First-principles data

formula  symmetry  system  method  remark  volume [Å³/atom]  experiment
Cu₃Ni₂  R3̄m, rhombohedral  -  EAM (force field)  -  11.4  -
Ga4C  R-3m  -  DFT (PBE)  -  16.3  -
K2NiF4-type Ca2GeO4  I4/mmm  at 5 GPa  rigid-ion Morse (force field)  -  11.4  Ca2GeO4 (Pnma) at ambient pressure: volume = 14.46 Å³/atom (295 K, diffraction)
AlScAs₂  R3̄m, rhombohedral  -  DFT (PBE)  -  19.7  -
A15 SnNb₃  -  -  DFT (PBEsol)  -  18.1  volume = 18.64 Å³/atom (diffraction)
Ti₄ZrN₅  I4/m, tetragonal  -  optB88-vdW  -  10.2  -
PdCo  R3̄m, rhombohedral  -  DFT (PBE)  -  13.5  -
Ru7Ir3  P3m1  -  DFT (PBEsol)  -  13.5  -
YScSi2O7  C2  +1% biaxial strain in the (001) plane  DFT (PBE)  -  12.6  -
Mn3Co9O16  P-4m2  -  PBE+U  -  10.0  -
Pt₂Si  Pnnm, orthorhombic  -  DFT (PBEsol)  -  14.9  Pt2Si (I4/mmm): volume = 15.49 Å³/atom (diffraction)
MoSSe  P3̄m1, trigonal  biaxially strained by -4.5% in the (0001) plane  rev-vdW-DF2  -  18.2  -
TiMo2SiC4  P3m1  P3m1 order with 10% unlike pairs  DFT (PBEsol)  -  12.1  -
WMnF₆  R3̄, rhombohedral  biaxially strained by -0.8% in the (0001) plane  DFT (PBE)  -  16.3  -
RuO₂  P4₂/mnm, tetragonal  biaxially strained by -1.2% in the (001) plane  PET-OMAD-S (machine-learned potential)  -  10.1  unstrained RuO2 (P42/mnm): volume = 10.45 Å³/atom (diffraction)
Pt₅W₂Ta₃  P4/mmm, tetragonal  -  DFT (PBEsol)  -  15.5  -
ReNb₃S₄Se₄  P3m1, trigonal  -  rev-vdW-DF2  -  20.6  -
HgAg₂SiTe₄  I4̄2m, tetragonal  -  DFT (PBEsol)  -  30.6  -
orthorhombic InS  Pnnm, orthorhombic  biaxially strained by -0.75% in the (001) plane  PET-MAD-S 1.6 (machine-learned potential)  doubtful: it relaxed to a cell whose proportions differ from the given one's by over 8%  24.5  unstrained InS (Pnnm): volume = 23.29 Å³/atom (diffraction)
HfTaGe2  P4/mmm  -  DFT (r2SCAN)  -  18.7  -
Ga₂Sc₂YN₅  I4mm, tetragonal  -  DFT (PBEsol)  -  11.4  -
MoWO₆  P2₁, monoclinic  ε_[100] = +0.75%, uniaxial  DFT (r2SCAN)  -  13.8  -
In2Ga2SeTe3  Pmm2  at 1.5 GPa  MACE-MPA-0 (machine-learned potential)  -  26.6  -
PbSiGe₂  P3m1, trigonal  biaxially strained by -3% in the (112̄0) plane  DFT (PBEsol)  -  25.1  -